Simulation summary

Q: What does HSE give for the (110) Au₂AgAl surface (No. 123) (film 4.4 angstroms in thickness)?
A: The E_vac − E_F is 4.4 eV.

Q: What does MACE-MPA-0 (machine-learned potential) give for MgPb₃TeS₂Se (No. 1)?
A: The incompressibility is 22 GPa.

Q: What does r2SCAN+rVV10 give for a neutral S-on-Pt antisite (next to 5 Se and 1 Te) in Pt4SSe4Te3 (Cm) (24-atom cell)?
A: The mean radial shift ⟨Δr⟩ of the defect's first neighbours (negative if inward) is 0.116 Å and the largest displacement of a host atom is 0.133 Å.

Q: What does GGA-PBEsol give for substitutional Ni on the Au site (NiAu) (site 3 of 3) in Pd₂Au₅Zn (No. 55) (1/20 substitution)?
A: The energy of substitution is 0.4 eV.

Q: What does rev-vdW-DF2 give for the (100) LaPd₂GaGe surface (No. 129) (film 6.5 angstroms in thickness)?
A: The E_vac − E_F is 3.8 eV.

Q: What does GW (G0W0@r2SCAN) give for the (001) surface of KCl3 (P-1) (7.6 Å film)?
A: The calculated band-gap energy is 6.9 eV.

Task: estimate the r²SCAN result for the (100) Sc₂Cu₂Sn surface (No. 65) (film 8.3 angstroms in thickness) (remark: doubtful).
Answer: electronic DOS in a window of about ±0.2 eV centered on the Fermi energy 0.889 states/eV per atom

Q: What does r²SCAN give for substitutional Se on the F site (SeF) in lanthanum sulfofluoride (LaSF) (No. 187) (1/18 substitution)?
A: The calculated maximum gap around the Fermi energy is 1.192 eV and the calculated energy gap between occupied and unoccupied states is 0.000 eV.
Experimentally, undoped LaSF (P4/nmm) has a band gap of 2.71 eV (powder, diffuse reflectance).

Q: What does GGA-PBEsol give for Zr₆Ti₁₂O (No. 166)?
A: The electronic DOS in a window of about ±0.4 eV centered on the Fermi energy is 1.199 states/eV per atom, the G_H is 34.56 GPa, the Young's modulus (Voigt–Reuss–Hill average) is 94.14 GPa, the elastic constant C11 is 155.0 GPa, the elastic constant C12 is 93.12 GPa and the elastic constant C13 is 84.84 GPa.

Task: estimate the r2SCAN+SOC result for substitutional Si on the Ti site (SiTi) in Ti₃Sn (No. 221) (1/24 substitution).
Answer: energy of substitution -0.2 eV

Q: What does OFR2 give for Sr₃GeO (No. 74)?
A: The effective mass of electrons is 0.14 mₑ.

Q: What does r²SCAN give for the (111) Ti₆CSb₂ surface (No. 225) (film 19.1 angstroms in thickness)?
A: The electronic DOS in a window of about ±0.2 eV centered on the Fermi energy is 0.957 states/eV per atom.

Q: What does HISS give for the (110) La₄SbSe₂S surface (No. 74) (film 12.2 angstroms in thickness)?
A: The electronic DOS in a window of about ±0.2 eV centered on the Fermi energy is 0.423 states/eV per atom.

Task: estimate the r²SCAN result for neutral Sc on the Se site (ScSe) (5-fold site) in MgY₃Sc₃Se₈ (No. 166) (30-atom supercell).
Answer: electronic DOS in a window of about ±0.4 eV centered on the Fermi energy 0.461 states/eV per atom

Task: estimate the GGA-PBEsol result for PtAg₃HgCu₃ (No. 47).
Answer: atomic volume 15 A^3/atom

Q: What does r²SCAN give for Ti6ZnGa (Pm-3)?
A: The atomic volume is 16 A^3/atom.

Q: What does r²SCAN give for substitutional S on the Cl site (SCl) (next to 3 K, 1 Rb and 2 Tl) in RbK₂TlCl₄ (No. 10) (1/16 substitution)?
A: The net spin magnetization integrated over the cell is 1 Bohr magnetons and the highest spin moment of any atom is 0.535 Bohr magnetons.

Q: What does BEEF-vdW give for the (100) SrMgAgSn₂ surface (No. 119) (film 6.9 angstroms in thickness) (remark: doubtful: it includes the strain energy of another functional's geometry)?
A: The surface energy is 0.8 J/m^2.

Q: What does HSE give for neutral Cd on the Sn site (CdSn) in PbCdSn₂Se₄ (No. 47) (32 atoms per supercell, pure elements as reference) (remark: doubtful: it includes the strain energy of another functional's geometry)?
A: The formation energy is -0.4 eV.

Q: What does r²SCAN give for a neutral O vacancy (VO) in Cd₂OTe (No. 122) (32-atom supercell)?
A: The mean radial shift ⟨Δr⟩ of the defect's first neighbours (negative if inward) is -0.196 Å and the largest displacement of a host atom is 0.205 Å.

Q: What does HSE give for a (110) film of Zr₂TaFe (thickness ≈ 9 Å, Ru substituted for the outermost Fe)?
A: The electronic DOS in a window of about ±0.2 eV centered on the Fermi energy is 0.684 states/eV per atom.

Q: What does DFT-LDA give for the (010) surface of MgZn2Te3 (Cc) (13.2 Å film)?
A: The valence band maximum below the vacuum level is 5.4 eV.

Q: What does HSEsol give for La₃Y₅Bi₄As₂Te₂ (No. 8)?
A: The electronic DOS in a window of about ±0.4 eV centered on the Fermi energy is 0.281 states/eV per atom.

Task: estimate the DFT-LDA result for MgYCo₄ (No. 216).
Answer: electronic DOS in a window of about ±0.4 eV centered on the Fermi energy 1.298 states/eV per atom, degree of spin polarisation around E_F -55.30 % and highest spin moment of any atom 1.210 Bohr magnetons
As measured, it has an ordered moment of 1 μB (for Co, spontaneous magnetization per Co atom).